Computed values

| Formula | Symmetry | Case | experiment | Theory | Computed smallest direct gap [eV] |
|---|---|---|---|---|---|
| AuKCl2 | C2/m, #12 | (1 0 0) face, 12.2 Å film | - | HSE06 hybrid DFT | 5.193 |
| LaScO3 | P21/m | (001) surface, 19.2 Å film | bulk LaScO3 (Pnma): band gap 6.0 eV (onset of optical conductivity) | HISS+SOC | 5.466 |
| K3VO4 (potassium orthovanadate) | I-42m, #121 | (1 0 0) face, 13.9 Å film | - | HSE06 hybrid DFT | 4.242 |
| Mo3W2S2Se8 | Cm, #8 | freestanding sheet, 2 layers | - | r2SCAN+D3(BJ)-ATM | 1.556 |
| HfMgAs2 | R3m, #160 | (11-20) face, 3.8 Å film | - | HSE06 hybrid DFT | 1.147 |
| HgCdOSe | Pca21, #29 | (1 0 0) face, 16.7 Å film | - | r2SCAN meta-GGA | 0.473 |
| SiBiTe3 | P-31m, #162 | freestanding sheet, 2 layers | bulk SiBiTe3 (R-3): band gap 0.25 eV (infrared absorption edge) | HSEsol | 1.765 |
| ThS2 (thorium disulfide) | Fm-3m, #225 | (1 1 0) face, 11.7 Å film | - | HSE06 hybrid DFT | 2.612 |
| SrTeO4 | P2/c | (001) surface, 10.6 Å film | - | HSE06 hybrid DFT | 3.955 |
| ZrSnO3 | R-3, #148 | freestanding sheet, 3 layers | - | LDA (VWN) | 2.967 |
| BeGeN2 | Pna21 | (100) surface, 7.7 Å film | bulk BeGeN2 (Pmc21): band gap 4.9 eV (powder, diffuse reflectance) | HSE06 hybrid DFT | 2.696 |
| YWN3 | C2/c | (001) surface, 11.6 Å film | - | HSEsol | 2.594 |